DFT results

Crystal & Symmetry & System & Method & Remark & Result & expt. \\
\hline
Fr2AsOCl4F & I4mm & -2.4% uniaxial strain along [001] & r2SCAN & - & volume 30 Å³/atom & - \\
Cu2Al2SeSTe2 & C2 & [010] axis strained by +3%, remaining dimensions unchanged & r2SCAN & doubtful & mean electronic relative permittivity 7.586; long-wavelength refractive index (mean over directions) 2.754 & - \\
CaZnSn & P6_3/mmc & keeping the BaZnSn lattice & r2SCAN & doubtful & resistivity from phonons at 300 K (in the basal plane) 306.8 μΩ cm; resistivity from phonons at 300 K (along c) 657.3 μΩ cm; electron-phonon coupling constant λ 0.941; electrons' mean free path at 300 K 3.246 nm & - \\
SnGe5 & Imm2 & - & r2SCAN & - & longest distance from Ge to its first shell of neighbours 2.647 Å & - \\
ZnSiP2 & P-4m2 & - & B3LYP & - & volume 20 Å³/atom & - \\
BaSrIn2N2 & Imma & - & AM05 & doubtful: it includes the strain energy of another functional's geometry & energy of mixing from SrInN and BaInN in the P4/nmm structure 15.07 meV/atom & - \\
Sr3Sc2O6 & I4/mmm & - & rigid-ion Morse (force field) & - & bulk modulus 106 GPa & - \\
PtNi & R-3m & -1% biaxial strain parallel to (11-20) & PBEsol & - & density of states within about 0.2 eV of the Fermi level 1.466 states/eV per atom; mean Fermi velocity 3.342 10⁵ m/s; spin polarisation near the Fermi level -60.65 %; largest spin moment on one atom 0.755 μB; energy relative to the unstrained cell 3.484 meV/atom; mean in-plane stress, positive in tension -4.322 GPa & unstrained Ni0.5Pt0.5 (alloy, Fm-3m): ordered moment = 0.28 μB (for Ni, magnetic diffuse neutron scattering) \\
RhAlF6 & R-3 & - & PET-OMat-S (machine-learned potential) & - & shear modulus (Hill average) 45.64 GPa; Young's modulus (Hill average) 102.9 GPa; elastic constant C11 95.71 GPa; elastic constant C12 -10.84 GPa; elastic constant C13 39.47 GPa; elastic constant C33 120.5 GPa & - \\
SnGe2N4 & Imma & +0.5% biaxial strain parallel to (010) & r2SCANh & - & computed smallest direct gap 1.876 eV & - \\
Li2MgZnAs2 & P-4m2 & (2,2) superlattice & PBEsol & - & volume 18 Å³/atom & - \\
RbRhSe2 & R-3m & - & PET-OMat-S (machine-learned potential) & - & lowest optical phonon at the zone centre (negative if imaginary) 65.93 cm⁻¹; mean lattice thermal conductivity at 300 K 3.580 W/(m K); lattice thermal conductivity across the c axis at 300 K 4.561 W/(m K); lattice thermal conductivity along the c axis at 300 K 1.619 W/(m K); mean lattice thermal conductivity at 300 K with a single isotope of each element 3.625 W/(m K) & - \\
AgNCO & P21/m & - & HSE06+D3 & - & computed band gap 4.5 eV & - \\
BaPdSi3 & I4mm & - & r2SCAN & - & lattice constant a 4.408 Å; lattice constant c 10.27 Å; density 5.462 g/cm³; mean distance to the nearest neighbour 2.661 Å & a = 4.396 Å (X-ray powder diffraction) \\
CuAu3I4 & P-43m & - & r2SCAN & - & formation energy -0.1 eV/atom & - \\
Zr2CrAu & Fm-3m & - & MS-B86bl & doubtful: a missing or small moment may come from starting with too little spin, or none & formation energy -0.1 eV/atom & - \\
Ca2Zn3Se4Te & R3m & - & PBEsol & - & lowest optical phonon at the zone centre (negative if imaginary) -28.46 cm⁻¹ & - \\
C11b Ti2Pd & - & +1.5% biaxial strain parallel to (110) & PET-MAD-S 1.6 (machine-learned potential) & - & energy relative to the unstrained cell 4.581 meV/atom; mean in-plane stress, positive in tension 2.966 GPa & - \\
Zn4SSe2Te & C2/m & - & PBEsol & without LO-TO splitting & highest zone-center phonon frequency 212 cm-1 & - \\
Li4RaSb2 & R-3m & -0.5% biaxial strain parallel to (0001) & revTPSS & - & energy relative to the unstrained cell 0.306 meV/atom; mean in-plane stress, positive in tension -0.380 GPa & - \\
Cu2CaGeTe4 & I-42m & -2.4% biaxial strain in the (100) plane & r2SCAN & without LO-TO splitting & highest zone-center phonon frequency 229 cm-1 & - \\
BaGeF & R-3m & - & LDA & - & density of states within about 0.2 eV of the Fermi level 0.114 states/eV per atom & - \\
Fe3Co4Ge & P4/mmm & at p = 4 GPa & HSE06 & without LO-TO splitting & highest zone-center phonon frequency 308 cm-1 & - \\
Zr2V2SnGe & Imma & - & HSE12s & - & volume 18 Å³/atom & - \\